Simulation summary

compound  space group  case  measured  theory  remark  volume [Å³ per atom]
hexagonal C40 TiSi$_{2}$  -  pressurized to 1.5 GPa  TiSi2 (Fddd) at ambient pressure: volume 14.14 Å³/atom (diffraction)  HSE06  -  14
MnNi$_{5}$Ga$_{4}$  P4/mmm, tetragonal  -  -  HSE06  doubtful  12